{"compound": "CdSnPAs", "space_group": "I212121", "method": "rMS-RPBEl", "theoretical Eg^dir [eV]": 0.178}
{"compound": "stannite copper zinc germanium selenide", "system": "-2% (001) biaxial strain", "method": "hybrid DFT (HSE06)", "theoretical energy band gap [eV]": 0.93, "experiment": "unstrained Cu2ZnGeSe4 (I-4): band gap 1.38 eV (powder, diffuse reflectance)"}
{"compound": "tetragonal Ni-In compound NiIn2", "space_group": "P4/mmm, No. 123", "method": "hybrid DFT (HSE06)", "Debye temperature from elastic constants [K]": 273.6}
{"compound": "Pd (palladium)", "system": "biaxially strained by +1.5% in the (111) plane, cell otherwise fixed", "method": "DFT (PBEsol)", "DOS within ~0.2 eV of EF [states/eV per atom]": 2.270, "avg. Fermi velocity vF [10⁵ m/s]": 2.882, "ħω_p (directional average) [eV]": 7.261, "ab-plane unscreened plasma frequency [eV]": 7.165, "c-axis unscreened plasma energy [eV]": 7.449, "direction-averaged ρλ [10⁻¹⁶ Ω m²]": 4.092, "experiment": "unstrained Pd (Fm-3m): plasma energy 6.5 eV (crystalline, Drude fit), plasma energy 5.67 eV (from infrared Drude fit, optical), plasma energy 6.5 eV (crystalline, Drude range up to 0.16 eV, damping 0.16 eV, optical)"}